According to r2SCAN+D3(BJ), a two-dimensional crystal of 3R-molybdenum disulfide (1-layer-thick film) has a valence band maximum below the vacuum level of 6.11 eV. Measurements on MoS2 (2H monolayer, P63/mmc) find an ionisation energy of 6.02 eV (monolayer, UPS).
At the GGA-PBEsol level, the (110) surface of zinc-blende SiGe in F-43m (7.9 Å film, hydrogen-capped) shows a surface energy referenced to the bulk and molecular H$_2$ of 0.259 J/m^2.